crystal & symmetry & system & theory & remark & result & experiment \\
\hline
SnCs$_{4}$GeBr$_{12}$ & R$\bar{3}$m & - & SevenNet-0 (machine-learned potential) & - & lowest optical phonon at the zone centre (negative if imaginary) 14.36 cm⁻¹ & - \\
SiO$_{2}$ (silicon dioxide) & Cc & uniaxial [010] strain of +1% & non-SCC DFTB (tight binding) & - & volume 14.4 Å³/atom & unstrained SiO2 (Cc): volume 14.65 Å³/atom (diffraction) \\
ordered Cd$_{0.5}$Zn$_{0.5}$Te & P$\bar{4}$m2 & - & GGA-PBE & - & hole mass (harmonic mean over directions) 0.152 m_e & - \\
Cs$_2$ZnS$_2$ & #72 & +1.5% (001) biaxial strain & GLLB-SC & - & theoretical band gap 5.69 eV & - \\
α-gallium(III) nitride & - & +2.4% isotropic strain within the (11$\bar{2}$0) plane & Tersoff (force field) & - & energy relative to the unstrained cell 14.68 meV/atom; mean in-plane stress, positive in tension 8.436 GPa & - \\
Zn$_{5}$CdMg$_{2}$O$_{8}$ & Cm & +1% (001) biaxial strain, out-of-plane dimension fixed & DFT-LDA & - & hole mass (harmonic mean over directions) 0.786 m_e; energy relative to the unstrained cell 2.271 meV/atom; mean in-plane stress, positive in tension 2.981 GPa & - \\
CaF2-type nickel disilicide & - & under an applied pressure of 16 GPa & GFN1-xTB (tight binding) & - & lowest optical phonon at the zone centre (negative if imaginary) 246.4 cm⁻¹ & - \\
ordered InP$_{0.6}$As$_{0.4}$ & I$\bar{4}$m2 & - & GGA-PBE & - & shear modulus (Hill average) 28.37 GPa; Young's modulus (Hill average) 72.50 GPa; elastic constant C11 98.38 GPa; elastic constant C12 23.24 GPa; elastic constant C13 41.76 GPa; elastic constant C33 79.13 GPa & - \\
NbWS4 & - & sheet, -1% uniaxial strain in its plane, at right angles to a shortest lattice vector & PET-OMAD-S (machine-learned potential) & - & energy relative to the unstrained cell 0.893 meV/atom; uniaxial stress, positive in tension -0.954 N/m & - \\
MgTaNbO6 & P42nm & - & GGA-PBEsol & - & lattice constant a 4.726 Å; lattice constant c 9.165 Å; density 6.395 g/cm³; mean distance to the nearest neighbour 1.988 Å; shortest distance from Mg to its first shell of neighbours 2.073 Å; longest distance from Mg to its first shell of neighbours 2.103 Å & - \\
NbNBr & - & sheet & GGA-PBEsol & - & density of states within about 0.2 eV of the Fermi level 1.313 states/eV per atom & - \\
Sb$_{2}$STe$_{2}$ & - & isolated sheet, under an in-plane biaxial strain of +1.5% & GGA-PBEsol & doubtful: the k-points may have missed a band edge, or a crossing of bands & electron affinity 5.04 eV & - \\
hexagonal indium(III) nitride & - & - & r²SCAN & - & lowest optical phonon at the zone centre (negative if imaginary) 86.88 cm⁻¹ & - \\
Co4NiSi10 & I4/m & - & GFN1-xTB (tight binding) & - & lowest optical phonon at the zone centre (negative if imaginary) 83.25 cm⁻¹ & - \\
wurtzite magnesium telluride & - & - & GGA-PBEsol & - & electron effective mass 0.17 m_e & - \\
SiTeBr$_{2}$ & C2/m & - & DFT-LDA & - & volume 26.5 Å³/atom & - \\
Pb$_{5}$Mg$_{3}$S$_{7}$Se & R3m & +1.6% (0001) biaxial strain, out-of-plane dimension fixed & PET-MAD-S 1.6 (machine-learned potential) & - & energy relative to the unstrained cell 4.724 meV/atom; mean in-plane stress, positive in tension 1.960 GPa & - \\
CSiO$_{4}$ & R$\bar{3}$m & - & MACE-MPA-0 (machine-learned potential) & - & volume 13.5 Å³/atom & - \\
ordered PtSi$_{0.25}$Ge$_{0.75}$ & Pm & +1% isotropic strain within the (001) plane & LAK & - & density of states within about 0.2 eV of the Fermi level 0.228 states/eV per atom & - \\
CoIr & R$\bar{3}$m & -1.6% isotropic strain within the (0001) plane & PET-OMat-S (machine-learned potential) & - & energy relative to the unstrained cell 10.85 meV/atom; mean in-plane stress, positive in tension -8.494 GPa & - \\
MoSe$_{2}$ (molybdenum diselenide) & - & isolated sheet & r²SCAN & - & lowest optical phonon at the zone centre (negative if imaginary) 166.7 cm⁻¹ & - \\
ordered Ga$_{0.2}$Al$_{0.8}$P & Imm2 & +1% uniaxial deformation along [010], cell otherwise fixed & PBE+D3(BJ) & doubtful & electron effective mass 0.34 m_e & - \\
AlBP$_{2}$ & P$\bar{6}$m2 & - & DFT-LDA & without LO-TO splitting & highest zone-center phonon 730 cm-1 & - \\
InLiCl$_{4}$ & R$\bar{3}$m & - & PET-OMAD-S (machine-learned potential) & without LO-TO splitting & highest zone-center phonon 336 cm-1 & - \\
double perovskite MoNiBa$_{2}$O$_{6}$ & Fm$\bar{3}$m & - & GGA-PBE & - & largest spin moment on one atom 1.612 μB & ordered moment 2.04 μB (for Ni, neutron powder diffraction) \\
Ni$_{2}$IrPtSi$_{4}$ & Pm & - & GGA-PBEsol & - & formation energy -0.67 eV/atom & - \\
Bi$_{2}$Sb$_{2}$S$_{3}$Se$_{3}$ & R3m & uniaxial [1$\bar{1}$00] strain of +1% & revPBE+D3 & - & theoretical band gap 0.29 eV & - \\
spinel Ni$_{2}$CoS$_{4}$ & Fd$\bar{3}$m & +2.4% isotropic strain within the (001) plane & GGA-PBEsol & - & volume 14.5 Å³/atom & - \\
B1 titanium monocarbide & - & +1.5% isotropic strain within the (001) plane & PW91 & - & density of states within about 0.2 eV of the Fermi level 0.149 states/eV per atom & - \\
NbW & Cmmm & - & PET-OMat-S (machine-learned potential) & - & volume 17.1 Å³/atom & - \\
AlFe$_{2}$B$_{2}$ MAB phase & - & - & GGA-PBE & doubtful & density of states within about 0.2 eV of the Fermi level 0.388 states/eV per atom; spin polarisation near the Fermi level -5.68 % & - \\
Mo$_{3}$NbTa & R3m & - & r²SCAN & - & density of states within about 0.2 eV of the Fermi level 0.475 states/eV per atom & - \\